DFT (PBEsol) predicts that FeScLa2O6 (space group R-3) (pressurized to 5 GPa) (remark: doubtful) has an atomic volume of 12 Å3/atom.
rigid-ion Morse (force field) predicts that ordered Ba0.8Ca0.2O (space group I4/mmm) (+1.6% (100) biaxial strain) has an atomic volume of 20 Å3/atom.
DFT (PBEsol) gives LuRbAsI (space group R3m) (pressurized to 4 GPa) an atomic volume of 30 Å3/atom.
r2SCAN+D3(BJ) gives TeSe3 (space group P4/mmm) (uniaxial strain ε = +1.6% along [001]) an atomic volume of 25 Å3/atom.
Experiment gives CrSi2 (P6422) a volume of 12.02 Å³/atom (diffraction). DFT (r2SCAN) gives CrSi2 (space group P6_422) an atomic volume of 12 Å3/atom.
Experimentally, AgSrAs (P63/mmc) has a volume of 24.55 Å³/atom (diffraction). PBE+D3(BJ) predicts that AgSrAs (space group P6_3/mmc) has an atomic volume of 24 Å3/atom.
DFT (r2SCAN) predicts that ordered TiGa0.5Al0.5 (space group P4/mmm) (+1.5% (001) biaxial strain) has an atomic volume of 16 Å3/atom.
As measured, unstrained MgSO4 (Cmcm) has a volume of 10.96 Å³/atom (4 K, diffraction). PET-MAD-S 1.6 (machine-learned potential) gives MgSO4 (space group Cmcm) (-2.25% uniaxial strain along [010]) an atomic volume of 11 Å3/atom.
DFT (PBEsol) gives ordered Cd0.25Zn0.75Te (space group Cm) (-0.75% (001) biaxial strain) an atomic volume of 29 Å3/atom.
GFN1-xTB (tight binding) predicts that MoWS3Se (space group P3m1) has an atomic volume of 18 Å3/atom.
MACE-MPA-0 (machine-learned potential) gives Zr2SrBaO6 (space group Imm2) (pressurized to 20 GPa) an atomic volume of 13 Å3/atom.
vdW-DF-cx gives Pd2BiAs (space group P-6m2) an atomic volume of 20 Å3/atom.